Simulation summary

* Pt5Se6Te4 (P-3m1, trigonal), +0.75% [1-100] uniaxial strain: r2SCAN+D3(BJ) theoretical electronic band gap 0.0 eV
* MgHgZnTe3 (Imm2, orthorhombic), sheared by +1.8% between the [010] and [001] axes: DFT (r2SCAN) theoretical electronic band gap 1.1 eV
* AuTaS3 (Cmcm, orthorhombic), at p = 8 GPa: OFR2 theoretical electronic band gap 0.0 eV
* Rb3TaTe4 (I-43m): r2SCAN+rVV10 theoretical electronic band gap 1.6 eV
* Y4Ag4Se3STe4 (Pm, monoclinic), sheared by +1.8% between the [001] and [010] axes: hybrid DFT (HSE06) theoretical electronic band gap 2.3 eV
* CdBr2, atomically thin sheet, +2% in-plane uniaxial strain perpendicular to the shortest lattice vector: WC theoretical electronic band gap 3.2 eV
* Cu2MnSiSe4 (I-42m, tetragonal): hybrid DFT (HSE06) theoretical electronic band gap 1.7 eV
* Li2MnZrSe4 (P2/m, monoclinic), magnetic moments reversed on every other (001) plane: SOGGA theoretical electronic band gap 0.0 eV
* Hf4FeCuP2 (Pm, monoclinic), +3% [001] uniaxial strain: DFT (r2SCAN) theoretical electronic band gap 0.0 eV
* CrWN2 (Pmm2, orthorhombic): DFT-PBEsol theoretical electronic band gap 0.0 eV
* ZnBi2Te (R3m): PBEsol+D3 theoretical electronic band gap 0.0 eV
* La3Al15Si5O37 (Cc): SCAN+rVV10 theoretical electronic band gap 4.9 eV
* CdHg3Zn4Se8 (P3m1, trigonal), ε_biax = +1.6% in the (10-10) plane: Hartree-Fock theoretical electronic band gap 6.3 eV
* Bi4P2Se3 (P-3m1, trigonal), at the lattice parameters of Bi4As2Se3: HSE12 theoretical electronic band gap 1.0 eV
* NaLiMoO4 (I-4, tetragonal): hybrid DFT (HSE06) theoretical electronic band gap 6.3 eV
* SrZnO2 (R-3m): DSH theoretical electronic band gap 5.3 eV; vs lab value: SrZnO2 (Pnma): band gap 3.95 eV (nanostructure, optical absorption edge)